First-principles data

With r2SCAN-L, we obtain for TaTiPt10 in Pmmm (on the lattice of TaTiIr10) a mean density of states in a window of roughly ±0.4 eV centred on E_F of 0.708 states/eV per atom.

With r2SCAN, we obtain for dicalcium ruthenate (Ca2RuO4) in Cmce, orthorhombic (under an applied pressure of 8 GPa) a mean density of states in a window of roughly ±0.4 eV centred on E_F of 0.209 states/eV per atom, a spin polarization around the Fermi energy of -65.43 % and a maximum local spin moment of 1.436 μB. In the lab, Ca2RuO4 (S-Pbca (insulating)) at ambient pressure shows an ordered moment of 1.3 μB (for Ru, neutron powder diffraction).

With HLE17, we obtain for BaZn2 in Imma a mean density of states in a window of roughly ±0.4 eV centred on E_F of 0.716 states/eV per atom.

With LDA, we obtain for TaSn3SSe7 in P3m1, trigonal a mean density of states in a window of roughly ±0.4 eV centred on E_F of 0.225 states/eV per atom.

Calculations on Zr4NiGa in P4/mcc, tetragonal with SCAN+rVV10 yield a mean density of states in a window of roughly ±0.4 eV centred on E_F of 1.190 states/eV per atom.

Calculations on Ta3WTi2C6 in P-3m1 (+1% uniaxial strain along [11-20]) with vdW-DF3-opt1 yield a mean density of states in a window of roughly ±0.4 eV centred on E_F of 0.333 states/eV per atom, an E_strained − E_unstrained of 1.583 meV atom⁻¹ and a uniaxial normal stress (compression negative) of 4.735 GPa.

With PBEsol, we obtain for Al4Zr2C5 in R-3m, rhombohedral (-1.5% (10-10) biaxial strain) a mean density of states in a window of roughly ±0.4 eV centred on E_F of 0.175 states/eV per atom, an E_strained − E_unstrained of 7.073 meV atom⁻¹ and an average in-plane normal stress (+ tensile, − compressive) of -6.407 GPa.

Calculations on CoNi7Si2Ge2 in Pm, monoclinic (under an applied pressure of 5 GPa) with PBEsol yield a mean density of states in a window of roughly ±0.4 eV centred on E_F of 0.457 states/eV per atom.

With LDA, we obtain for CoCuO4 in I4_1md, tetragonal (under an applied pressure of 16 GPa) a mean density of states in a window of roughly ±0.4 eV centred on E_F of 0.754 states/eV per atom, a spin polarization around the Fermi energy of -3.09 % and a maximum local spin moment of 0.744 μB.

With GFN1-xTB (tight binding), we obtain for TaSi7C3Ge5 in R3m, rhombohedral a mean density of states in a window of roughly ±0.4 eV centred on E_F of 0.340 states/eV per atom.

Calculations on Sr3Li2Fe2O5Se2 in I4/mmm, tetragonal with r2SCAN yield a mean density of states in a window of roughly ±0.4 eV centred on E_F of 0.164 states/eV per atom, a spin polarization around the Fermi energy of -59.91 % and a maximum local spin moment of 3.958 μB.

Calculations on HfZrTi2Cu4Si8 in I4mm, tetragonal (+3% shear deformation between [110] and [001]) with r2SCAN yield a mean density of states in a window of roughly ±0.4 eV centred on E_F of 0.386 states/eV per atom, an E_strained − E_unstrained of 4.806 meV atom⁻¹ and a shearing stress of 3.562 GPa.

With HSE06, we obtain for TaNb2Mo2W6 in Cm, monoclinic a mean density of states in a window of roughly ±0.4 eV centred on E_F of 0.358 states/eV per atom.

Calculations on TiTa3Si2C6 in P3m1, trigonal with BLYP yield a mean density of states in a window of roughly ±0.4 eV centred on E_F of 0.270 states/eV per atom.

With rSCAN, we obtain for Ti2Se3Te in P-6m2 (-2.4% uniaxial strain along [0001]) a mean density of states in a window of roughly ±0.4 eV centred on E_F of 0.553 states/eV per atom.

With r2SCAN+D3(BJ), we obtain for TiMo3Se5Te3 in Cm (+2.25% biaxial strain in the (100) plane, other dimensions held) a mean density of states in a window of roughly ±0.4 eV centred on E_F of 0.384 states/eV per atom, an E_strained − E_unstrained of 10.34 meV atom⁻¹ and an average in-plane normal stress (+ tensile, − compressive) of 3.081 GPa.